[r²SCAN] AgBiP2Se6 in R-3: theoretical band-gap energy = 1.71 eV; vs experiment: band gap 1.6 eV (an indirect gap, at 20 K, by optical transmission, on a thin flake)
[r²SCAN] CeAl8 in I4/mmm: theoretical band-gap energy = 0.00 eV
[HSE06] Ba2SrI5Br in Pm: theoretical band-gap energy = 4.13 eV
[r²SCAN] Rb2Mn3Se4 in Cm: theoretical band-gap energy = 1.67 eV